* BAsO4 [P21], at 15 GPa: PBEsol a 4.178 Å, cell length b 7.269 Å, unit cell dimension c 4.409 Å, mass density 4.229 g cm⁻³, average nearest-neighbor distance ⟨dNN⟩ 1.484 Å, mean distance d_avg of the 4 nearest atoms from the As site 1.691 Å; vs experimental value: BAsO4 (I-4) at ambient pressure: density 3.64 g/cm³
* GdAu [Pm-3m], at 4 GPa: PBE a 3.585 Å, mass density 12.77 g cm⁻³, average nearest-neighbor distance ⟨dNN⟩ 3.105 Å, mean distance d_avg of the 8 nearest atoms from the Au site 3.105 Å; vs experimental value: GdAu (Pm-3m) at ambient pressure: a = 3.601 Å (diffraction)
* rhombohedral Ti2Si3C5 [R3m], -2.4% biaxial strain in the (0001) plane: r2SCAN a 3.094 Å, unit cell dimension c 39.84 Å, mass density 3.620 g cm⁻³, average nearest-neighbor distance ⟨dNN⟩ 1.904 Å, minimum first-shell coordination distance d_min of C 1.863 Å, longest center-to-vertex distance in the C coordination polyhedron 2.093 Å
* monoclinic ordered CGe0.5Si0.5 [C2/m], at 3 GPa: PBE a 9.319 Å, cell length b 2.756 Å, unit cell dimension c 6.947 Å, mass density 4.659 g cm⁻³, average nearest-neighbor distance ⟨dNN⟩ 1.777 Å, minimum first-shell coordination distance d_min of Ge 2.076 Å